monoclinic In2B3 (P21/m) | r2SCAN | atomic volume 15.3 A^3/atom
trigonal In3YO3 (P3) | r2SCAN | atomic volume 18.0 A^3/atom
La2FeRhTe6 (C2/m) | r2SCAN+rVV10 | atomic volume 28.8 A^3/atom
rhombohedral TiHfScMgO6 (R3) | r2SCANh | atomic volume 11.2 A^3/atom
tetragonal zinc aluminum selenide (P-42c) | r2SCAN | atomic volume 26.5 A^3/atom [lab value: ZnAl2Se4 (I-4): volume = 23.58 Å³/atom (diffraction)]
ZrGe3 (Pm-3m) | r2SCAN | atomic volume 18.1 A^3/atom
tetragonal Nb2TiO6 (P42/mnm) | r2SCAN+U | atomic volume 11.3 A^3/atom
monoclinic IrTeF7 (C2/m) | r2SCAN+rVV10 | atomic volume 16.3 A^3/atom
monoclinic RuMg3O5 (C2/m), no spin | r2SCAN | atomic volume 10.4 A^3/atom
trigonal WNi2O6 (P-3) | r2SCAN+U | atomic volume 12.0 A^3/atom
tetragonal Al3RuFe2 (P4/mmm), no spin | r2SCAN | atomic volume 12.1 A^3/atom
rhombohedral PtCo2Sc (R-3m) | r2SCAN | atomic volume 14.7 A^3/atom
LaW2N3 (P4/mmm) | r2SCAN | atomic volume 13.6 A^3/atom
triclinic CuAgSF6 (P1) | r2SCAN+rVV10 | atomic volume 13.3 A^3/atom
trigonal Al8BC6N (P3m1) | r2SCAN+rVV10 | atomic volume 11.2 A^3/atom
orthorhombic iridium dioxide (Pnma) | r2SCAN | atomic volume 12.0 A^3/atom [lab value: IrO2 (P42/mnm): volume = 10.68 Å³/atom (diffraction)]